1. stannic oxide (P3_121): SevenNet-l3i5 (machine-learned potential) volume 18.0 Å³/atom [observed: SnO2 (P42/mnm): volume = 11.92 Å³/atom (diffraction)]
2. WMoSSe3 (P3m1), neutral Se vacancy (site 3 of 3), 24-atom cell, from the pure elements: PET-MAD-S 1.6 (machine-learned potential) (remark: doubtful: it includes the strain energy of another functional's geometry) formation energy 3.04 eV
3. titanium monohydride (Fm-3m), W at the Ti position, substituted fraction x = 1/16: WC density of states within about 0.4 eV of the Fermi level 0.829 states/eV per atom
4. HfTiTaN3 (P3m1), (11-20) surface, 4.6 Å film: DFT-LDA surface energy 3.06 J/m2
5. NaSbTeSe (P2/m): DFT (PBEsol) transverse speed of sound in a polycrystal 1.959 km/s, elastic Debye temperature 212.7 K
6. Hf3ZrO8 (I-42m): DFT (PBEsol) highest zone-centre vibration of the computed cell 699.1 cm⁻¹, energy of mixing from ZrO2 and HfO2 in the P42/nmc structure 0.270 meV/atom
7. Janus PtSSe: DFT-LDA (remark: doubtful) density of states within about 0.2 eV of the Fermi level 0.179 states/eV per atom
8. WGe2 (I4/mmm): SevenNet-0 (machine-learned potential) volume 15.5 Å³/atom
9. V2Mn (P-3m1), (0001)-oriented surface, 10.4 Å slab: DFT (PBE) (remark: doubtful) density of states within about 0.2 eV of the Fermi level 1.034 states/eV per atom
10. LaMn2Ir2As12 (C2/m): PET-OMat-S (machine-learned potential) formation energy -0.45 eV/atom
11. Zn5Se2Te3 (R3m), (11-20)-oriented surface, 8.4 Å slab: DFT (PBE) electron affinity 3.49 eV
12. TaW (Imma), (0 1 0)-oriented surface, 6.8 Å slab: DFT (PBE) surface energy 2.95 J/m2
13. Li2NbBiO6 (R-3), (11-20)-oriented surface, 7.8 Å slab: DFT (PBEsol) ionization potential 7.04 eV
14. CuSnO2 (P4mm), sheet, 2 layers: PBE+D3(BJ) mean distance to the nearest neighbour 2.025 Å, height between the outermost atoms 5.924 Å, mean spacing of the layers 4.374 Å
15. PtNiSi2 (Pmc2_1), (0 1 0)-oriented surface, 17.2 Å slab: DFT-LDA surface energy 2.44 J/m2
16. lanthanum lutetium oxide, (11-20) thin film, ~8 Å thick, indexed on the ordered crystal's axes, outermost La replaced by Sc: SCAN ionization potential 5.19 eV